First-principles data

formula; space group; system; functional; remark; result; measured
monoclinic GaTe; -; -; r2SCAN+D3(BJ); -; "lattice constant a 17.61 Å; length of lattice vector b 4.088 Å; c-axis lattice parameter 10.59 Å; conventional-cell β 105.7 deg"; a = 17.404, b = 4.077, c = 10.456 Å (on the paper's own axes)
CaRhAl11; P-1, no. 2; neutral Al vacancy (next to 9 Al, 2 Ca and 1 Rh), 26-site supercell; optB88-vdW; -; average DOS within approximately ±0.4 eV of the Fermi level 0.372 states/eV per atom; -
LaIrSn3(100) surface; I4mm, no. 107; thickness t = 4.8 Å; GGA-PBEsol; -; E_vac − EF 4.05 eV; -
ordered MgS0.2Se0.8(010) surface; Immm, no. 71; thickness t = 5.4 Å; GGA-PBEsol; -; electron affinity χ 3.09 eV; -
YbAgBi; P63mc; As substituting for Bi, 1 in 12; HSE; doubtful: it includes the strain energy of another functional's geometry; substitution energy E_sub -0.31 eV; -
ordered InGaS1.5Te1.5; -; P replacing S (site 1 of 3) in a sheet, 1 in every 6 substituted; vdW-DF2; -; computed occupied-unoccupied gap 0.000 eV; -
NbW3SSe7; Pm, no. 6; neutral Se vacancy (site 2 of 7), 24-atom supercell, elemental reference states; rVV10; -; energy of formation 3.05 eV; -
Ba2Rh2Zn; R-3m; (11-20) surface, 8.9 Å film; GAM; -; average DOS within approximately ±0.2 eV of the Fermi level 0.794 states/eV per atom; -